## Ge3SnTe4 in I-42m
DFT (LDA) results
volume: 28.7 Å³/atom

## CoCs2H6K in Fm-3m
DFT (LDA) results
Hill-averaged shear modulus G_H: 14.87 GPa
VRH Young's modulus: 38.01 GPa
single-crystal elastic constant C11: 43.42 GPa
single-crystal elastic constant C12: 21.20 GPa
single-crystal elastic constant C44: 18.07 GPa

## AlPt2V in Fm-3m, constrained to the VNi2Al lattice
DFT (LDA) results
density of electronic states g(E) within roughly 0.2 eV on either side of the Fermi level: 1.108 states/eV per atom
⟨v_F⟩: 3.244 10⁵ m/s
maximum spin magnetic moment on a single atom: 0.001 Bohr magnetons

## Cs2IrNaO6 in Fm-3m
DFT (PBEsol) results
formation enthalpy: -1.10 eV atom⁻¹

## C2Hf2In2TiV3 in Fmmm
SevenNet-0 (machine-learned potential) results
volume: 15.3 Å³/atom

## As2BaCu in Cmcm, ε_biax = -0.5% in the (001) plane
DFT (PBEsol) results
density of electronic states g(E) within roughly 0.2 eV on either side of the Fermi level: 0.330 states/eV per atom
energy difference ΔE with respect to the unstrained lattice: 0.459 meV/atom
mean in-plane normal stress in the tension-positive convention: -0.629 GPa

## Cu2GaScSe4 in I-42m
DFT (r2SCAN) results
D_calc: 5.042 g/cc
nearest-neighbor distance averaged over all atoms: 2.443 Å
unit cell dimension a: 5.763 Å
unit-cell parameter c: 11.06 Å
average of the 4 shortest interatomic distances from the Sc site: 2.590 Å

## AlBa2Zn2 in Immm
MS2 results
density of electronic states g(E) within roughly 0.2 eV on either side of the Fermi level: 0.669 states/eV per atom

## AsGa3InP3 in P3m1
DFT (r2SCAN) results
minimum optical phonon frequency ω_min at the Γ point (imaginary modes negative): 53.21 cm⁻¹
directionally averaged lattice thermal conductivity κ_L at 300 K: 36.82 W/mK
phonon thermal conductivity perpendicular to the c-axis at 300 K: 40.31 W/mK
direction-averaged lattice contribution to the thermal conductivity at 300 K with every element isotopically pure: 37.78 W/mK

## Al3Pt4W in P4/mmm
HSE12+SOC results
calculated band-gap energy: 0.00 eV

## MgNbNiZn in F-43m
hybrid DFT (HSE06) results
calculated band-gap energy: 0.00 eV

## NbNi6Sn in P4/mmm
BEEF-vdW results
density of electronic states g(E) within roughly 0.2 eV on either side of the Fermi level: 0.655 states/eV per atom

## Au2LaSn2Sr in C2/m
WC results
volume: 26.3 Å³/atom

## AsLaOTa in P4/nmm, constrained to the LaTaPO lattice
DFT (r2SCAN) results
density of electronic states g(E) within roughly 0.2 eV on either side of the Fermi level: 0.414 states/eV per atom

## Ca2S4Th in Cmmm, uniaxially strained by -4.5% along [001], zero transverse strain
r2SCAN+D3(BJ)-ATM results
minimum optical phonon frequency ω_min at the Γ point (imaginary modes negative): 62.99 cm⁻¹
⟨ε_∞⟩: 4.717
direction-averaged n(0): 2.172

## Ir in I4/mmm
HISS results
volume: 14.3 Å³/atom
observed: Ir (Fm-3m): volume 14.15 Å³/atom (diffraction)